Computed values

crystal & symmetry & theory & remark & calculated band-gap energy [eV] & observed \\
\hline
SrSnO3 (strontium stannate) & #139 & r2SCANh & - & 3.36 & SrSnO3 (perovskite, Pnma): optical gap 4.06 eV \\
BeWO4 (beryllium tungstate) & #216 & GW (G0W0@r2SCAN) & - & 7.94 & - \\
Na6HgTe3 & #129 & r2SCAN+rVV10 & - & 1.63 & - \\
half-Heusler yttrium platinum antimonide & - & DFT-HSE06 & - & 0.79 & band gap 0.16 eV (high-temperature resistivity) \\
Sr3Y8GeF32 & #6 & r2SCAN0 & - & 8.55 & - \\
CaLa2Te4 & R-3m & DFT-HSE06 & - & 1.86 & - \\
LaYV2O6 & P21/m & DFT-HSE06 & - & 2.78 & - \\
Cu4Mg3TeO8 & C2/m & DFT-HSE06 & - & 1.69 & - \\
alpha-lithium aluminate & - & DFT-HSE06 & - & 8.48 & - \\
K3ReO5 & #152 & DFT-HSE06 & - & 4.39 & - \\
Cu29Se4 & P4mm & r2SCAN+rVV10 & - & 0.00 & - \\
CuTe2 (copper ditelluride) & #164 & r2SCAN+rVV10 & - & 0.00 & CuTe2 (Pa-3): band gap 0 eV (a metal, no gap) \\
Sr4W3O13 & #2 & DFT-HSE06 & - & 4.14 & - \\
YIrO4 & #14 & DFT-HSE06 & - & 1.19 & - \\
Zn4In2O7 & #194 & DD-r2SCANH with spin-orbit coupling & - & 3.00 & - \\
Sr8Hf2TiGe5O24 & #141 & DFT-HSE06 & - & 4.69 & - \\
Ga2Mo3O12 (gallium molybdate) & #148 & r2SCAN+U & - & 4.13 & - \\
BiCdO2Br & #38 & DFT-HSE06 & - & 3.00 & BiCdO2Br (alloy, I4/mmm): band gap 2.76 eV (nanostructure, diffuse reflectance) \\
Sr24MoSi7O8 & Pm & r2SCANh & - & 0.92 & - \\
TlIn3O4(OH)4 & P-1 & HSE06+D3 & - & 2.78 & - \\
Y3BiO6 & #2 & DD-RSH-CAM with spin-orbit coupling & - & 5.28 & - \\
CaY2Al6 & #141 & DFT-r2SCAN & - & 0.00 & - \\
SiB2CP2 & #36 & HSE06+D3 & - & 1.85 & - \\
CsSc3O5 & #62 & r2SCAN+rVV10 & - & 4.40 & - \\
Nd16C2O23 & #1 & DFT-HSE06 & 4f levels left out & 4.43 & - \\
Ni2GaSi3 & #166 & DFT-r2SCAN & - & 0.00 & - \\
Ca2PbSnSi2O10 & #11 & DFT-HSE06 & - & 3.09 & - \\
(CO2)3(BCl3) & #146 & DFT-HSE06 & - & 6.29 & - \\
Li2HgSiO4 & #121 & DFT-HSE06 & - & 2.74 & - \\
Na2Ho3Ir4Ge10 & #127 & DFT-r2SCAN & 4f levels left out & 0.00 & - \\
AcBiO2Te & Cmcm & G0W0 with spin-orbit coupling & - & 1.84 & - \\
Sb2SiTe4 & #166 & DFT-HSE06 & without spin-orbit coupling & 0.28 & - \\